{"compound": "2H-ZnS", "system": "-3% equibiaxial strain in (112̄0)", "method": "PBEsol", "hole mass (harmonic mean over directions) [m_e]": 0.483, "energy relative to the unstrained cell [meV/atom]": 15.73, "mean in-plane stress, positive in tension [GPa]": -4.087, "lab value": "unstrained ZnS (P63mc): hole mass 0.49 m_e (in the basal plane, top)"}
{"compound": "rock-salt AlN", "system": "[110] axis strained uniaxially by -1%", "method": "SCAN+rVV10", "hole mass (harmonic mean over directions) [m_e]": 0.581, "energy relative to the unstrained cell [meV/atom]": 1.676, "uniaxial stress, positive in tension [GPa]": -6.210}
{"compound": "HAlSeO₅", "space_group": "No. 15", "method": "r2SCAN", "remark": "doubtful", "hole mass (harmonic mean over directions) [m_e]": 2.890}
{"compound": "Al4ZrTi2O12", "space_group": "R-3", "system": "+1.5% uniaxial strain along [11-20]", "method": "PBEsol", "hole mass (harmonic mean over directions) [m_e]": 1.337, "energy relative to the unstrained cell [meV/atom]": 1.968, "uniaxial stress, positive in tension [GPa]": 4.370}
{"compound": "Ga₂S₃", "space_group": "No. 109", "system": "[001] axis strained uniaxially by +2%", "method": "mTASK", "hole mass (harmonic mean over directions) [m_e]": 0.763}
{"compound": "MgSc₂SiSe₆", "space_group": "No. 148", "method": "LDA", "hole mass (harmonic mean over directions) [m_e]": 0.182, "shear modulus (Hill average) [GPa]": 28.93, "Young's modulus (Hill average) [GPa]": 73.28, "elastic constant C11 [GPa]": 80.43, "elastic constant C12 [GPa]": 25.66}
{"compound": "Mg5SeTe4", "space_group": "I-4", "method": "PBEsol+D3", "hole mass (harmonic mean over directions) [m_e]": 0.450}
{"compound": "CdSbO₂F", "space_group": "No. 11", "system": "[010] axis strained uniaxially by +1%", "method": "rev-vdW-DF2", "hole mass (harmonic mean over directions) [m_e]": 0.966, "energy relative to the unstrained cell [meV/atom]": 0.463, "uniaxial stress, positive in tension [GPa]": 0.942}
{"compound": "MgAgAlSe₃", "space_group": "No. 8", "system": "[010] axis strained uniaxially by -1%", "method": "r2SCAN", "hole mass (harmonic mean over directions) [m_e]": 0.943, "energy relative to the unstrained cell [meV/atom]": 0.448, "uniaxial stress, positive in tension [GPa]": -0.564}
{"compound": "Mg₆S₅Se", "space_group": "No. 21", "method": "PBEsol", "remark": "doubtful", "hole mass (harmonic mean over directions) [m_e]": 0.652}
{"compound": "Au₂N₂C₂SO", "space_group": "No. 6", "method": "LDA", "remark": "doubtful", "hole mass (harmonic mean over directions) [m_e]": 1.902}
{"compound": "Mg₂Cd₆S₅Se₃", "space_group": "No. 156", "method": "r2SCAN", "hole mass (harmonic mean over directions) [m_e]": 0.460}
{"compound": "delta-VPO₅", "method": "r2SCAN", "hole mass (harmonic mean over directions) [m_e]": 4.394}
{"compound": "C5Cl3MnO5Sn", "space_group": "P21/c", "system": "-1% biaxial strain in the (001) plane", "method": "HSE06", "remark": "doubtful", "hole mass (harmonic mean over directions) [m_e]": 7.580}
{"compound": "Al₂CO", "space_group": "No. 166", "method": "PBEsol", "hole mass (harmonic mean over directions) [m_e]": 0.619}
{"compound": "CuMn₂NbO₆", "space_group": "No. 146", "method": "r2SCAN", "remark": "doubtful: two programs disagree under PBEsol", "hole mass (harmonic mean over directions) [m_e]": 3.273}